cubic ordered Ba₀.₅Sr₀.₂₅Ca₀.₂₅ [F4̄3m, No. 216] by DFT-LDA => density of electronic states g(E) within roughly 0.2 eV on either side of the Fermi level 1.614 states/eV per atom
MgZrTiO5 [Cmc21], Nb substituting for Ti, 1 in 6 by HSE06 hybrid DFT => computed largest gap near E_F 4.170 eV, computed ε(lowest unoccupied) − ε(highest occupied) 0.403 eV, largest atomic spin magnetic moment 0.434 μ_B
Cu3Au-type PtCu₃, Pt-site Au, 1 in every 8 substituted by rVV10 => density of electronic states g(E) within roughly 0.4 eV on either side of the Fermi level 0.414 states/eV per atom
AuCu3-type UPb₃ [Pm3̄m, No. 221] by PBEsol+SOC (remark: not the ground state; doubtful) => density of electronic states g(E) within roughly 0.4 eV on either side of the Fermi level 1.554 states/eV per atom, largest atomic spin magnetic moment 1.672 μ_B, largest orbital moment magnitude on any atom 2.913 μ_B; vs experiment: ordered moment 1.7 μB (for U, roughly)
monoclinic TaMoSe₄ [Pm, No. 6] by DFT-LDA (remark: doubtful: it includes the strain energy of another functional's geometry) => formation enthalpy -0.74 eV atom⁻¹
orthorhombic KAu₂AsSe₄ [I222, No. 23] by DFT (PBEsol) => optical transition energy (median) 3.325 eV
orthorhombic K₅AgO₂Cl₂ [Cmmm, No. 65], neutral K vacancy defect (13-fold site), supercell size: 30 atoms by r2SCAN meta-GGA => computed largest gap near E_F 2.369 eV, computed ε(lowest unoccupied) − ε(highest occupied) 0.017 eV
cubic MnFeCoSi [F4̄3m, No. 216] by PET-OMat-S (machine-learned potential) => volume 11.0 Å³/atom
tetragonal CaZn₂Sn₂ [I4/mmm, No. 139], (100) face, 6.7-Å-thick slab by r2SCAN meta-GGA => computed band gap 0.00 eV
orthorhombic Pd₃Cu₂Au₃ [Amm2, No. 38] by HSEsol => computed band gap 0.00 eV
BiAlTe3 [P21/m], (010) surface, 16.6 Å film by HSE06 hybrid DFT => computed band gap 1.49 eV
monoclinic KMnCl₃ [P2₁/m, No. 11], neutral K vacancy defect, supercell size: 30 atoms by HSE06 hybrid DFT (remark: not the ground state) => computed largest gap near E_F 3.616 eV, computed ε(lowest unoccupied) − ε(highest occupied) 0.255 eV, total spin moment per cell 29 μ_B, largest atomic spin magnetic moment 4.477 μ_B
low quartz (SiO₂), (0001) face, 9.1-Å-thick slab by HSE06@PBE => electron affinity χ 4.01 eV; vs experiment: SiO2 (amorphous): electron affinity 0.9 eV (298 K)
trigonal ZrTi₂Te₆ [P3̄1m, No. 162], Ti-site Ta, 1 in every 6 substituted by DFT-LDA (remark: doubtful: it includes the strain energy of another functional's geometry) => substitutional energy 1.37 eV
monoclinic ScAlNb₂O₈ [Cm, No. 8], neutral antisite Al on the Nb sublattice (5-fold site), supercell size: 36 atoms by r2SCAN+D3(BJ) => computed largest gap near E_F 2.405 eV, computed ε(lowest unoccupied) − ε(highest occupied) 0.743 eV
monoclinic Nb₄Ru₅Co [C2/m, No. 12] by GAM => density of electronic states g(E) within roughly 0.4 eV on either side of the Fermi level 0.705 states/eV per atom
trigonal Sn₃GeSi₈ [P3m1, No. 156], Si-site P (site 6 of 8), 1 in every 24 substituted by HSE06 hybrid DFT (remark: doubtful: the moment doesn't fit the electron count, so bands are partly filled on this k-mesh) => computed ε(lowest unoccupied) − ε(highest occupied) 0.000 eV, total spin moment per cell 0.501 μ_B, largest atomic spin magnetic moment 0.021 μ_B
hexagonal ordered Hf₀.₅Zr₀.₅N [P6̄m2, No. 187], neutral N vacancy defect, supercell size: 48 atoms by r2SCAN meta-GGA => density of electronic states g(E) within roughly 0.4 eV on either side of the Fermi level 0.272 states/eV per atom
Ti8Co7Ir [I4/mmm] by PET-OMat-S (machine-learned potential) => formation enthalpy -0.46 eV atom⁻¹
hexagonal Zr₆CuTe₂ [P6̄2m, No. 189] by PET-OMat-S (machine-learned potential) => arithmetic mean of the Voigt and Reuss shear moduli 48.90 GPa, polycrystalline Young's modulus (Hill) 127.4 GPa, second-order elastic constant C11 173.0 GPa, second-order elastic constant C12 77.65 GPa, second-order elastic constant C13 79.89 GPa, second-order elastic constant C33 148.6 GPa
CsCl-type UAs, As-site Si, 1 in every 16 substituted by r2SCAN meta-GGA => density of electronic states g(E) within roughly 0.4 eV on either side of the Fermi level 1.135 states/eV per atom, spin polarization near E_F 86.40 %, total spin moment per cell 46.42 μ_B, largest atomic spin magnetic moment 2.735 μ_B
tetragonal SrGaAlS₄ [P4/nbm, No. 125], (101) face, 9.2-Å-thick slab by rev-vdW-DF2 (remark: doubtful: the cell isn't fully relaxed) => valence band maximum below the vacuum level 6.17 eV
orthorhombic Li₅PS₄Cl₂ [Amm2, No. 38], S-site Bi (4-fold site), Bi doping level: 6.25% by DFT (PBEsol) (remark: doubtful) => total spin moment per cell 1 μ_B
orthorhombic BSe [Fmm2, No. 42] by r2SCAN+D3(BJ) (remark: doubtful) => effective mass of electrons 0.37 m₀
InAl2PSb2 [P3m1] by DFT-LDA => formation enthalpy -0.17 eV atom⁻¹
orthorhombic BaSrCdAs₂ [Cmc2₁, No. 36] by HSE06 hybrid DFT => computed band gap 1.20 eV
tetragonal MgZn₂Se₃ [I4̄m2, No. 119], (100) face, 10.1-Å-thick slab by HSE06 hybrid DFT => computed minimum direct band gap 3.009 eV
monoclinic Si₆C₅Ge [Pm, No. 6], neutral C vacancy defect (site 3 of 5), 24-atom supercell, elemental reference states by r2SCAN meta-GGA => ΔE_f 3.59 eV
monoclinic CdSnSiO₅ [C2/c, No. 15], neutral Si vacancy defect, supercell size: 48 atoms by r2SCAN+rVV10 => total spin moment per cell 2 μ_B, largest atomic spin magnetic moment 0.393 μ_B
tetragonal Rh₂CoAl₄ [P4/mmm, No. 123], neutral antisite Al on the Co sublattice, 28-atom supercell, elemental reference states by DFT (PBEsol) => ΔE_f 1.39 eV
monoclinic Ga₂AlBAs₄ [Cm, No. 8], neutral antisite Al on the B sublattice, 48-atom supercell, elemental reference states by DFT (PBEsol) => ΔE_f -1.64 eV
monoclinic Ti₂WCo₃Al₂Ge [Pm, No. 6] by optB88-vdW (remark: doubtful: it includes the strain energy of another functional's geometry) => formation enthalpy -0.30 eV atom⁻¹